First-principles data

GGA-PBEsol predicts that orthorhombic Ga$_5$P$_2$Sb$_3$ (space group Imm2, orthorhombic) (remark: doubtful: the gap is so narrow that the bands may be crossed or inverted) has a theoretical minimum direct band gap of 0.092 eV. As measured, GaP0.40Sb0.60 (alloy, zinc blende, F-43m) has a band gap of 1.04 eV (film, 300 K, spectroscopic ellipsometry).
GGA-PBEsol gives monoclinic K$_6$Ag$_2$IBr$_3$ (space group C2, monoclinic) (remark: doubtful) a conduction-band effective mass of 0.76 m₀.
GGA-PBEsol gives hexagonal ScGaO$_3$ (space group P6$_3$/mmc, hexagonal) (remark: without LO-TO splitting) a maximum zone-center phonon frequency (no LO-TO splitting) of 672 cm^-1.
r²SCAN gives orthorhombic VRuRhPt (space group Pmmm, orthorhombic) a theoretical density of 13.59 g/cm^3, a mean NN distance of 2.662 Å, a length of lattice vector a of 3.752 Å, a cell length b of 3.778 Å, a lattice constant c of 3.880 Å and a mean distance between the vanadium site and the 12 closest atoms of 2.690 Å.
MS-PBEl gives tetragonal Zr$_2$MoPd (space group P4/mmm, tetragonal) a DOS within ~0.2 eV of E$_F$ of 0.645 states/eV per atom and a Fermi velocity averaged over the Fermi surface of 3.884 10⁵ m/s.
PET-OMAD-S (machine-learned potential) gives rhombohedral YHfN$_2$ (space group R$\bar{3}$m, rhombohedral) an enthalpy of formation of -1.99 eV/atom.
SCAN gives trigonal Zn$_4$Se$_3$Te (space group P3m1, trigonal) a theoretical bandgap energy of 0.90 eV.
SevenNet-0 (machine-learned potential) gives Sc2HfO (space group Cmmm) a bulk modulus of 130 GPa.
sX-LDA gives monoclinic ScB$_3$N$_4$ (space group Pm, monoclinic) a mean atomic volume of 7.9 Å3/atom.
r²SCAN+D3(BJ) predicts that orthorhombic gallium oxychloride (GaOCl) (space group Pmmn, orthorhombic) has a length of lattice vector a of 3.245 Å, a cell length b of 3.727 Å, a lattice constant c of 7.900 Å, a theoretical density of 4.211 g/cm^3, a mean NN distance of 2.066 Å and an average distance d$_{avg}$ from Ga to the 6 nearest atoms of 2.113 Å.
HSE gives cubic Ni$_3$SnN (space group Pm$\bar{3}$m, cubic) ((111) in-plane biaxial strain of -3%) (remark: doubtful: the k-mesh, or the interpolation on it, may be too coarse) an elastic strain energy of 4.278 meV atom⁻¹ and a direction-averaged in-plane stress σ$_{ip}$ (positive for tension) of -4.133 GPa.
SevenNet-0 (machine-learned potential) gives LiAgPbF6 (space group P312) (remark: without LO-TO splitting) a maximum zone-center phonon frequency (no LO-TO splitting) of 394 cm^-1.
HSE predicts that tetragonal W$_4$Al$_3$ (space group I4/mmm, tetragonal) has a theoretical bandgap energy of 0.00 eV.
ωB97X predicts that CsKZnSiTe4 (space group I222) has a theoretical bandgap energy of 6.12 eV.
r²SCAN predicts that tetragonal Hf$_3$FeRh$_2$ (space group P4/mmm, tetragonal) has a minimum optical phonon frequency ω$_{min}$ at the Γ point (imaginary modes negative) of 64.03 cm^-1.
HSE gives CaYZn4 (space group Immm) (remark: without LO-TO splitting) a maximum zone-center phonon frequency (no LO-TO splitting) of 205 cm^-1.
GGA-PBEsol gives trigonal CsSrTlI$_6$ (space group P312, trigonal) an elastic tensor component C$_{33}$ of 5.58 GPa, an elastic tensor component C$_{44}$ of 3.78 GPa, a Hill-averaged Poisson ratio of 0.390, a longitudinal sound velocity v$_l$ (polycrystalline) of 1.502 km/s, a polycrystalline transverse sound velocity of 0.638 km/s and an elastic Debye temperature θ$_D$ of 57.56 K.
GGA-PBEsol gives BaZrAs2O8 (space group C2/m) a modulus of rigidity (Hill average) of 30.59 GPa, a polycrystalline Young's modulus (Hill) of 76.07 GPa, a Hill-averaged Poisson ratio of 0.243, a longitudinal sound velocity v$_l$ (polycrystalline) of 4.533 km/s and a polycrystalline transverse sound velocity of 2.640 km/s.
GGA-PBEsol predicts that K2H2Se (space group C2/c) has a mean atomic volume of 21.8 Å3/atom.
B1WC gives monoclinic Na$_2$ZnSnSeS$_3$ (space group Cm, monoclinic) a theoretical bandgap energy of 2.07 eV.
GGA-PBEsol gives TiGeO4 (space group I-4m2) an enthalpy of formation of -2.40 eV/atom.
optB88-vdW gives triclinic HfSe$_2$Cl$_2$ (space group P$\bar{1}$, triclinic) a theoretical minimum direct band gap of 1.509 eV.
AM05 predicts that cubic Cs$_2$NaZnF$_6$ (space group Fm$\bar{3}$m, cubic) (under 4 GPa pressure) has a mean atomic volume of 15.5 Å3/atom.
LAK predicts that hexagonal barium fluoride (BaF$_2$) (space group P$\bar{6}$2m, hexagonal) (remark: doubtful: it includes the strain energy of another functional's geometry) has an enthalpy of formation of -4.27 eV/atom. Measurements on BaF2 (Fm-3m) find a formation enthalpy of -286.9 kcal/mol, or -4.147 eV/atom (single crystal, 298 K).